Computed values

crystal; space group; theory; volume per atom [Å³ per atom]; lab value
Sr4CdSi7; Fmm2; DFT (r2SCAN); 23.8; -
UFeC2; P4/nmm; DFT (r2SCAN); 11.6; -
Cd3Se4; P-42_1m; r²SCAN+D4; 26.7; -
Hf2GeSiTe2; P-4m2; DFT (r2SCAN); 23.4; -
Al3B8; Cmmm; DFT (r2SCAN); 9.0; -
RuC; F-43m; r²SCAN+rVV10; 11.6; -
LiNi7O8; Fm-3m; DFT (r2SCAN); 8.8; -
PbSn3As4; Cmmm; DFT (r2SCAN); 24.4; -
Li2Ag4Te3; P3m1; r²SCAN+D4; 23.9; -
LiGa3N3H; P3m1; hybrid DFT (HSE06); 10.9; -
ScRh2In; P4/mmm; DFT (r2SCAN); 16.3; -
ZnGa2GeN4; I-42m; DFT (r2SCAN); 11.3; -
Ga3AlSb2As2; P-4m2; r²SCAN+rVV10; 25.4; -
HfTi4B4C3; P-3m1; DFT (r2SCAN); 9.7; -
BaZn2P2; I4/mmm; hybrid DFT (HSE06); 21.5; volume = 21.37 Å³/atom (diffraction)
Cu2AlTe2I; I-4m2; DFT (r2SCAN); 27.4; -